Formula	Symmetry	Case	measured	Functional	Remark	Result
orthorhombic HInO2(100)	Pmn21, #31	8.3 Å film	-	PW91	doubtful: it includes the strain energy of another functional's geometry	specific surface energy 1.28 J m⁻²
BaSr4O5	Immm	-	-	rigid-ion Morse (force field)	-	atomic volume 17.8 Å³/atom
monoclinic YInB2N4(010)	Cm, #8	7.2 Å film	-	DFT-PBE	-	electron affinity χ 3.14 eV
monoclinic Bi4S3Te3	C2/m, #12	free-standing 2D crystal, 2 layers	-	PBE+D3(BJ)	-	VBM depth below vacuum 5.38 eV
fcc copper	-	-	-	DFT-PBE	-	electronic DOS in a window of about ±0.4 eV centered on the Fermi energy 0.280 states/eV per atom
1T-tin(IV) selenide	-	free-standing 2D crystal, 1 layer	-	r2SCAN+D3(BJ)	-	formation energy per atom -0.36 eV/atom
monoclinic BaZrAl4Si2Ge2	P2/m, #10	-	-	MACE-MPA-0 (machine-learned potential)	-	atomic volume 21.4 Å³/atom
orthorhombic WRu2IrO8	Cmmm, #65	Vac(O) (q = 0) (next to 1 Ir and 2 Ru), 24-atom cell	-	LAK	-	electronic DOS in a window of about ±0.4 eV centered on the Fermi energy 0.469 states/eV per atom
InSb3Se3Te3	-	Te(Se) (q = 0) (site 2 of 3) in a sheet, 20-atom cell	-	optB88-vdW	-	electron affinity χ 4.81 eV
FeTi2S4	C2/m	(001) surface, 10.0 Å film	-	DFT (LDA)	doubtful	specific surface energy 1.91 J m⁻²
cubic CsKSnCl6(110)	F-43m, #216	7.4 Å film	-	PET-OMAD-S (machine-learned potential)	-	specific surface energy 0.06 J m⁻²
orthorhombic CoFe(001)	Imma, #74	7.9 Å film	-	PET-OMat-S (machine-learned potential)	-	specific surface energy 2.27 J m⁻²
rhombohedral Y2Sc2InN5	R3m, #160	Hg(In), 1 in 4	-	DFT-r2SCAN	-	a 3.349 Å; unit-cell parameter c 40.34 Å; ⟨dNN⟩ (dopant site, 6-fold coordination) 2.447 Å; change in cell volume per atom 0.693 %
monoclinic Mg2Hg2ZnTe5	Cm, #8	Vac(Hg) (q = 0) (site 1 of 2), 30-atom cell	-	PBE0	doubtful	net spin magnetisation per cell 0.499 μB; largest atomic spin magnetic moment 0.085 μB
monoclinic TaVO5	P21/m, #11	-	-	DFT-r2SCAN	-	a 3.916 Å; lattice parameter b 3.722 Å; unit-cell parameter c 12.40 Å; conventional unit-cell parameter β 90.09 deg
cubic silver(I) iodide	F-43m, #216	-	band gap 2.8 eV (zincblende)	PBEsol0	doubtful: the pseudopotential, basis or grid may have caused an error	calculated energy band gap 2.64 eV
monoclinic Sc4AlInN6	C2/m, #12	-	-	DFT-PBEsol	-	calculated energy band gap 0.87 eV
PtNiTe2	R3m	neutral Ni vacancy, 28-atom cell, from the pure elements	-	MACE-MPA-0 (machine-learned potential)	doubtful: it includes the strain energy of another functional's geometry	defect formation energy 0.35 eV
rhombohedral KInS2	R-3m, #166	-	-	PET-MAD-S 1.6 (machine-learned potential)	-	formation energy per atom -1.17 eV/atom
sinoite (disilicon dinitride oxide)	-	(010) surface plane, 11.0 Å film	-	DFT-r2SCAN	-	VBM depth below vacuum 6.79 eV
rhombohedral Na3Ag2Cl5	R-3m, #166	-	-	DFT-PBE	-	Hill-averaged shear modulus GH 8.51 GPa; E_VRH 23.34 GPa; C11 43.97 GPa; C12 24.28 GPa; C13 23.16 GPa
hexagonal ZrWC2(11-20)	P-6m2, #187	9.1 Å film	-	DFT-PBEsol	-	specific surface energy 2.71 J m⁻²
monoclinic PtPdTe4(001)	P21/c, #14	6.6 Å film	-	DFT-PBEsol	-	specific surface energy 0.35 J m⁻²
trigonal ScCuS2(11-20)	P3m1, #156	3.7 Å film	bulk ScCuS2 (P3m1): smallest direct gap 2.3 eV (optical absorption)	HSEsol	-	calculated minimum direct energy gap 2.835 eV
beta-manganese pyrovanadate(110)	C2/m, #12	5.1 Å film	Mn2V2O7 (phase not stated): ionisation energy 5.5 eV (film, n-type, undoped, UPS)	PBE+U	-	VBM depth below vacuum 6.50 eV
chalcopyrite AGS(110)	I-42d, #122	4.1 Å film	-	DFT-PBE	-	electron affinity χ 3.90 eV
monoclinic WMoSe2Te2	Pm, #6	I(Se) (site 1 of 4), 12.5% I	-	rev-vdW-DF2	-	a 6.098 Å; lattice parameter b 3.430 Å; unit-cell parameter c 13.92 Å; ⟨dNN⟩ (dopant site, 3-fold coordination) 2.824 Å; change in cell volume per atom 3.604 %
monoclinic CdHg2Zn5S8	Pm, #6	-	-	DFT (LDA)	-	calculated energy band gap 0.89 eV
tetragonal BaPtSi3(100)	I4mm, #107	8.8 Å film	-	r2SCAN+rVV10	doubtful	electronic DOS in a window of about ±0.2 eV centered on the Fermi energy 0.363 states/eV per atom
TaWMo	I4mm	-	-	DFT-PBEsol	-	electronic DOS in a window of about ±0.4 eV centered on the Fermi energy 0.425 states/eV per atom
WMoSi4	P21/m	As substituting for Si (next to 2 Mo, 5 Si and 3 W), 1 in 16	-	DFT-PBEsol	-	electronic DOS in a window of about ±0.4 eV centered on the Fermi energy 0.168 states/eV per atom
ZnCdAl4O8	F-43m	-	-	DFT-PBE	-	atomic volume 10.3 Å³/atom